According to PBEsol, BLaNTi (P4/nmm) has a net spin moment of 0.25 μ_B/atom.
According to LDA, CdCuSe7Zn5 (R3m) has a D(E) averaged from about 0.4 eV below to about 0.4 eV above EF of 0.237 states/eV per atom.
At the r2SCAN level, Ti2Te (P63/mmc) shows a formation energy from the elements of -0.34 eV/atom.
According to HSE06, C3Ga4 (R-3m) has a computed Eg (direct) of 2.131 eV and a mh* (harmonic average over directions) of 0.379 m₀.
At the PBEsol level, Sr3MgAg2 (P4/mmm) shows a D(E) averaged from about 0.2 eV below to about 0.2 eV above EF of 0.900 states/eV per atom, a Hill shear modulus of 15.07 GPa, a VRH Young's modulus of 38.22 GPa, an elastic stiffness constant C11 of 47.25 GPa, an elastic stiffness constant C12 of 18.55 GPa and an elastic stiffness constant C13 of 19.73 GPa.
According to PET-OMat-S (machine-learned potential), Cu2ScTe4Y (P2/m) has a bulk elastic modulus of 42 GPa.
According to r2SCAN, Bi5Ga3In2 (I-4m2) (biaxially strained by +2.4% in the (100) plane) has a lowest q = 0 optical phonon frequency ν_opt (minus sign if imaginary) of 26.96 cm-1.
As measured, HgY (Pm-3m) has a volume of 24.92 Å³/atom (diffraction). According to LDA, HgY (Pm-3m) has a cell volume per atom of 23.8 Å³/atom.
At the PET-OMAD-S (machine-learned potential) level, Si5Sn (P3m1) shows a bulk elastic modulus of 76 GPa.
Measurements on GeS3Sn (P21/c) find a band gap of 2.23 eV. At the M05-2X level, GeS3Sn (R-3) shows a computed bandgap energy of 2.63 eV.
According to evGW@r2SCAN, Cl6Cs2LiSc (Fm-3m) has a computed Eg (direct) of 8.671 eV.
According to LDA, Br4Ca2Cl2KNa (Amm2) has a mh* (harmonic average over directions) of 1.177 m₀ and a formation energy referenced to the Cmcm phases of KCaClBr2 and NaCaClBr2 of 1.792 meV atom⁻¹.